We ran PBEsol on Pb₃SiGe₄ in No. 156 (+1.5% [11̄00] uniaxial strain, lateral dimensions fixed) and found that its average nearest-neighbor distance is 2.579 angstrom, its shortest center-to-vertex distance in the Ge coordination polyhedron is 2.451 angstrom and its first-shell Ge bond distance (max.) is 2.706 angstrom. We ran PBEsol on alpha-MoSi₂ in No. 139 (uniaxial strain ε = +1.2% along [001]) and found that its density of states within about 0.2 eV of the Fermi energy is 0.096 states/eV per atom. We ran LAK on HfVO₄ in No. 14 (remark: doubtful) and found that its density of states within about 0.4 eV of the Fermi energy is 0.172 states/eV per atom and its spin polarisation of the electronic states near the Fermi level is 99.80 %. When CuAu-I Ga₀.₅Al₀.₅As is calculated with PBE, the mass per unit volume is 4.328 g cm⁻³, the average nearest-neighbor distance is 2.483 angstrom, the lattice constant a is 4.062 angstrom, the c is 5.732 angstrom and the average nearest-neighbor distance at the 4-coordinate As site is 2.486 angstrom. We ran RPBE on MoSiC2 in P-4m2 and found that its calculated bandgap is 0.00 eV. When ordered Mo₀.₂₅W₀.₇₅S₂ in No. 44 is calculated with PBE+D3(BJ), the volume per atom is 17.4 Å³/atom. When InAl₅P₆ in No. 8 (uniaxial strain ε = -2% along [010]) is calculated with HSE06@PBE, the calculated bandgap is 2.27 eV. We ran PBE on TiNiGe₃ in No. 65 and found that its net spin moment is 0.00 μ_B/atom. We ran PBEsol on ordered Ge₀.₇₅Si₀.₂₅O₂ in No. 10 ((010)-plane biaxial strain: +1.6%) and found that its direction-averaged hole mass mh (harmonic mean) is 1.332 m₀, its strain energy Es is 5.356 meV per atom and its average in-plane normal stress (+ tensile, − compressive) is 6.002 GPa. We ran PET-OMat-S (machine-learned potential) on ScGaAl₂N₄ in No. 111 (remark: without LO-TO splitting) and found that its highest Γ-point phonon frequency is 685 cm⁻¹. When Y₂Fe₁₇C₃ in No. 166 is calculated with PBEsol, the density of states within about 0.4 eV of the Fermi energy is 1.014 states/eV per atom, the spin polarisation of the electronic states near the Fermi level is -11.24 % and the highest spin moment of any atom is 2.416 μB. When TiCo₆Ge₃Si₃ in No. 156 is calculated with RPBE, the density of states within about 0.4 eV of the Fermi energy is 0.765 states/eV per atom, the spin polarisation of the electronic states near the Fermi level is -1.03 % and the highest spin moment of any atom is 0.287 μB. When Ti₂MoWCN in No. 44 ((001)-plane biaxial strain: +0.5%) is calculated with LDA, the density of states within about 0.2 eV of the Fermi energy is 0.839 states/eV per atom. We ran PBE on LaCo₉Zn₂ in No. 166 and found that its net spin moment is 1.10 μ_B/atom. When ordered Ge₀.₅Si₀.₅O₂ in No. 173 (uniaxial strain ε = +3% along [0001]) is calculated with rigid-ion Morse (force field) (remark: doubtful), the volume per atom is 19.1 Å³/atom. We ran WC on t-HfO₂ ((110)-plane biaxial strain: -2%) and found that its min. optical phonon freq. at Γ (imag. as negative) is 107.7 cm⁻¹. When ordered Hf₀.₂₅Ti₀.₇₅N in No. 166 (uniaxial strain ε = +1% along [0001]) is calculated with r2SCAN, the lattice constant a is 3.050 angstrom, the c is 30.11 angstrom, the mass per unit volume is 7.766 g cm⁻³, the average nearest-neighbor distance is 2.153 angstrom, the shortest center-to-vertex distance in the Ti coordination polyhedron is 2.138 angstrom and the first-shell Ti bond distance (max.) is 2.163 angstrom. When orthorhombic PtSi in No. 62 ((001)-plane biaxial strain: -2.4%) is calculated with PBEsol, the volume per atom is 14.5 Å³/atom. As measured, unstrained PtSi (Pnma) has a volume of 14.95 Å³/atom (diffraction). We ran MACE-MPA-0 (machine-learned potential) on MnFeGa2F10 in C2/m (+3% biaxial strain in the (001) plane, other dimensions held) and found that its strain energy Es is 14.92 meV per atom and its average in-plane normal stress (+ tensile, − compressive) is 5.484 GPa. When In₃GaSe₂S₂ in No. 156 ((0001)-plane biaxial strain: -3%) is calculated with r2SCAN+rVV10, the volume per atom is 25.6 Å³/atom. When OsCo in No. 221 is calculated with PET-OMat-S (machine-learned potential) (remark: without LO-TO splitting), the highest Γ-point phonon frequency is 197 cm⁻¹. When SnPbO₃ in No. 38 ((001)-plane biaxial strain: -2.4%) is calculated with GLLB-SC, the direction-averaged hole mass mh (harmonic mean) is 0.836 m₀. We ran PET-MAD-S 1.6 (machine-learned potential) on a 2D form of HfSSe (under an in-plane biaxial strain of -1%) and found that its strain energy Es is 2.239 meV per atom and its avg. in-plane σ2D (tension > 0) is -0.921 N/m. We ran PBE on ZrSiS in P4/nmm (remark: without LO-TO splitting) and found that its highest Γ-point phonon frequency is 344 cm⁻¹. Experiment gives ZrSiS (P4/nmm) a highest zone-centre phonon of 347 cm⁻¹ (tetragonal PbFCl-type, single crystal, 300 K, Raman spectroscopy).